Simulation summary

Formula	Symmetry	System	experiment	Functional	Result
InGa3N4	Pm	-	-	HSE06 hybrid DFT	density 6.399 g/cm³; mean distance to the nearest neighbour 1.963 Å; lattice constant a 5.313 Å; lattice constant b 3.263 Å; lattice constant c 5.688 Å; β of the conventional cell 90.11 °
Ga₃Hg₃TeSe₂I₃	P31m	-	-	HSE06+D3	density 6.482 g/cm³; mean distance to the nearest neighbour 2.634 Å; lattice constant a 6.931 Å; lattice constant c 9.095 Å; mean distance from Te to its 3 nearest neighbours 2.693 Å; mean distance from Se to its 3 nearest neighbours 2.508 Å
ordered AlP₀.₆As₀.₄	R3m	-	-	r2SCAN meta-GGA	density 2.923 g/cm³; mean distance to the nearest neighbour 2.388 Å; lattice constant a 3.930 Å; lattice constant c 48.13 Å; mean distance from the Al site to its 4 nearest neighbours 2.407 Å
In₃B₂AsSb₄	R3m	-	-	r2SCAN meta-GGA	density 5.746 g/cm³; mean distance to the nearest neighbour 2.452 Å; lattice constant a 4.190 Å; lattice constant c 52.93 Å; mean distance from the B site to its 4 nearest neighbours 2.429 Å
zinc blende Si₀.₅Ge₀.₅	-	+2.4% equibiaxial strain in (110)	-	r2SCAN meta-GGA	density 3.778 g/cm³; mean distance to the nearest neighbour 2.417 Å; shortest distance from Ge to its first shell of neighbours 2.417 Å; longest distance from Ge to its first shell of neighbours 2.447 Å; strain normal to the (110) plane -0.885 %
KAgF2	R-3m	-	-	r2SCAN meta-GGA	density 3.647 g/cm³; mean distance to the nearest neighbour 2.176 Å; lattice constant a 3.745 Å; lattice constant c 20.80 Å; mean distance from the K site to its 6 nearest neighbours 2.592 Å
Cd₂CaRb₂O₄	C2/m	-	-	r2SCAN meta-GGA	density 4.902 g/cm³; mean distance to the nearest neighbour 2.289 Å; lattice constant a 13.09 Å; lattice constant b 3.682 Å; lattice constant c 9.130 Å; β of the conventional cell 129.7 °
ordered GaP₀.₅Sb₀.₅	I4̄2d	-	-	HSE06 hybrid DFT	density 5.003 g/cm³; mean distance to the nearest neighbour 2.451 Å; lattice constant a 5.805 Å; lattice constant c 11.51 Å; mean distance from P to its 4 nearest neighbours 2.389 Å
AlGaNAs	Cc	-	-	r2SCAN meta-GGA	density 4.865 g/cm³; mean distance to the nearest neighbour 2.071 Å; lattice constant a 7.165 Å; lattice constant b 7.159 Å; lattice constant c 6.062 Å; β of the conventional cell 125.4 °
Ga₂Te₂Se	I4₁md	-	-	HSE06 hybrid DFT	density 4.478 g/cm³; mean distance to the nearest neighbour 2.478 Å; lattice constant a 7.558 Å; lattice constant c 12.30 Å; mean distance from Te to its 3 nearest neighbours 2.669 Å
ZrFe5O3	P31m	-	-	DFT (PBEsol)	density 7.060 g/cm³; mean distance to the nearest neighbour 2.047 Å; lattice constant a 4.842 Å; lattice constant c 4.848 Å; mean distance from the Fe site to its 3 nearest neighbours 2.136 Å
AgYTe₂	P4̄2₁m	-	density = 6.45 g/cm³ (tetragonal, AgGdTe2 type, X-ray), a = 7.126 Å	r2SCAN meta-GGA	density 6.266 g/cm³; mean distance to the nearest neighbour 2.931 Å; lattice constant a 7.164 Å; lattice constant c 4.668 Å; mean distance from the Te site to its 5 nearest neighbours 3.007 Å
YTeH	C2/m	-	-	rVV10	density 3.848 g/cm³; mean distance to the nearest neighbour 2.229 Å; lattice constant a 7.509 Å; lattice constant b 4.335 Å; lattice constant c 11.76 Å; β of the conventional cell 101.3 °
HgZn₂S₃	I2₁2₁2₁	-	-	r2SCAN meta-GGA	density 6.094 g/cm³; mean distance to the nearest neighbour 2.410 Å; lattice constant a 3.932 Å; lattice constant b 6.621 Å; lattice constant c 17.90 Å; mean distance from the S site to its 4 nearest neighbours 2.454 Å
AsNbO4	Cmc21	-	-	HSE06 hybrid DFT	density 4.903 g/cm³; mean distance to the nearest neighbour 1.860 Å; lattice constant a 3.893 Å; lattice constant b 14.35 Å; lattice constant c 5.620 Å; mean distance from the As site to its 7 nearest neighbours 2.444 Å
ordered Mg₀.₇₅Hg₀.₂₅Te	P4̄3m	+3% [001] uniaxial strain	-	HSE06 hybrid DFT	density 4.738 g/cm³; mean distance to the nearest neighbour 2.809 Å; shortest distance from Te to its first shell of neighbours 2.802 Å; longest distance from Te to its first shell of neighbours 2.853 Å; mean transverse strain -1.162 %